First-principles data

crystal & space group & case & expt. & functional & remark & result \\
\hline
C40 chromium disilicide & - & - & C33 385.2 GPa (single crystal), C44 149.1 GPa (single crystal), Poisson's ratio 0.18, Debye temperature 793 K (single crystal, from elastic constants, from the single-crystal elastic constants of Nakamura) & DFT-r2SCAN & - & C$_{33}$ 457.9 GPa; C$_{44}$ 170.2 GPa; Poisson's ratio (Voigt–Reuss–Hill average) 0.183; longitudinal wave speed c$_L$ in a polycrystal 9.381 km/s; polycrystalline transverse sound velocity 5.845 km/s; θ$_D$ from elastic constants 847.4 K \\
calcium peroxide & Cmcm & +3% biaxial strain parallel to (001) & - & PET-OMat-S (machine-learned potential) & - & volume 15.2 Å³ per atom \\
TaNiCuSi$_2$ & I-4m2 & - & - & LAK & - & density of states within about 0.2 eV of the Fermi energy 0.188 states/eV per atom \\
In$_3$AlSb$_2$As$_2$ & R3m & +1.2% biaxial strain parallel to (0001) & - & MACE-MPA-0 (machine-learned potential) & - & volume 31.6 Å³ per atom \\
SrAgZn$_2$In & Imm2 & - & - & DFT (LDA) & doubtful: it includes the strain energy of another functional's geometry & ΔH$_f$ -0.24 eV per atom \\
Pt5Tl & Cmmm & - & - & BLYP & - & ΔH$_f$ 0.05 eV per atom \\
Mg4IrCuSn2 & P-6m2 & - & - & DFT-PBEsol & - & ΔH$_f$ -0.27 eV per atom \\
ordered Mg$_{0.5}$Hg$_{0.5}$O & R-3m & - & - & DFT-HSE06 & - & volume 13.5 Å³ per atom \\
ordered CdSe$_{0.5}$Te$_{0.5}$ & Pmc2$_1$ & - & - & DFT-PBEsol & without LO-TO splitting & highest-frequency Γ mode without LO–TO splitting 182 cm⁻¹ \\
Nb2IrCo5 & Amm2 & - & - & DFT-PBEsol & - & ΔH$_f$ -0.28 eV per atom \\
Ba$_3$MgO & Pm-3m & -2% biaxial strain parallel to (001) & - & DFT (LDA) & without LO-TO splitting & highest-frequency Γ mode without LO–TO splitting 192 cm⁻¹ \\
Ni2Cu3Al2 & C2/m & - & - & DFT-PBEsol & - & ΔH$_f$ -0.32 eV per atom \\
Nb$_2$AlC & R-3m & - & - & WC & - & volume 14.7 Å³ per atom \\
RbC & Immm & - & - & PET-OMat-S (machine-learned potential) & - & volume 31.2 Å³ per atom \\
orthorhombic perovskite potassium niobate & - & - & - & MS-B86bl & - & computed energy gap 2.71 eV \\
PtInSn & F-43m & - & - & DFT-r2SCAN & - & Voigt–Reuss–Hill shear modulus 33.65 GPa; VRH Young's modulus 91.48 GPa; highest Gamma-point phonon wavenumber of the calculated cell 164.6 cm⁻¹; Poisson's ratio (Voigt–Reuss–Hill average) 0.359; longitudinal wave speed c$_L$ in a polycrystal 3.789 km/s; polycrystalline transverse sound velocity 1.775 km/s \\
MnCu2SiS4 & Pmn21 & - & - & DFT-HSE06 & - & volume 18.9 Å³ per atom \\
TiAg2 & P4/nmm & - & - & PET-OMat-S (machine-learned potential) & without LO-TO splitting & highest-frequency Γ mode without LO–TO splitting 288 cm⁻¹ \\
Zr$_2$AgAl$_3$ & R-3m & - & - & EAM (force field) & - & bulk modulus K 113 GPa \\
NbAuAl & I4mm & - & - & HISS & - & computed energy gap 0.00 eV \\
NbGa & Cmcm & - & - & DFT-r2SCAN & - & lowest optical phonon frequency at Γ (imaginary shown as negative) 97.04 cm⁻¹ \\
orthorhombic zinc silicon nitride & - & shear strain of +3.6% between the [001] and [100] directions & - & DFT-r2SCAN & - & computed energy gap 3.84 eV \\
ordered In$_{0.5}$Al$_{0.5}$N & P-4m2 & - & - & DFT-PBEsol & doubtful & average ε$_∞$ 6.391; average lattice thermal conductivity at 300 K 104.2 W/mK; phonon thermal conductivity κ$_{ph}$ in the plane normal to c at 300 K 117.7 W/mK; κ$_{ph}$ ∥ c at 300 K 77.31 W/mK; Tr(κ$_L$)/3 at 300 K with zero isotopic mass variance 105.4 W/mK; mean long-wavelength refractive index 2.528 \\
Cd2Ge2AsP3 & C2 & +2% uniaxial strain along [100], other dimensions held & - & DFT-PBEsol & - & strain energy per atom 3.166 meV atom⁻¹; uniaxial stress σ (positive in tension) 2.196 GPa \\
MgAg$_2$SnS$_4$ & P-42m & - & - & DFT-PBEsol & - & harmonic average of the effective mass of holes over crystal directions 0.283 m₀; Voigt–Reuss–Hill shear modulus 15.54 GPa; VRH Young's modulus 42.98 GPa; C$_{11}$ 72.52 GPa; C$_{12}$ 55.72 GPa \\
In2O3 & Pnma & - & In2O3 (cubic, Ia-3): formation enthalpy -925.79 kJ/mol (298.15 K) & vdW-DF2 & - & ΔH$_f$ -1.54 eV per atom \\
CaCu2Sn2 & C2/m & - & - & DFT-PBEsol & - & density of states within about 0.2 eV of the Fermi energy 0.365 states/eV per atom; Voigt–Reuss–Hill shear modulus 30.58 GPa; VRH Young's modulus 80.12 GPa; Poisson's ratio (Voigt–Reuss–Hill average) 0.310; longitudinal wave speed c$_L$ in a polycrystal 4.132 km/s; polycrystalline transverse sound velocity 2.169 km/s \\
Pt$_2$NiZn & Cmmm & - & - & DFT-r2SCAN & - & ΔH$_f$ -0.36 eV per atom \\
ordered Mg$_{0.5}$Zn$_{0.5}$Te & I-42d & -0.5% biaxial strain parallel to (110) & - & DFT-HSE06 & without LO-TO splitting & highest-frequency Γ mode without LO–TO splitting 260 cm⁻¹ \\
LaSiAl$_3$ & I4mm & keeping the LaGaAl$_3$ lattice & - & DFT (LDA) & - & density of states within about 0.2 eV of the Fermi energy 0.397 states/eV per atom \\
ordered AlP$_{0.25}$As$_{0.75}$ & P-4m2 & - & - & PET-MAD-S 1.6+D3(BJ) (machine-learned potential) & without LO-TO splitting & highest-frequency Γ mode without LO–TO splitting 443 cm⁻¹ \\
Ti$_2$S & P6$_3$/mmc & keeping the Zr$_2$S lattice & unstrained Ti2S (Pnnm): resistivity 300 μΩ cm (293 K) & DFT-r2SCAN & doubtful & intrinsic resistivity at 300 K 139.0 μΩ cm \\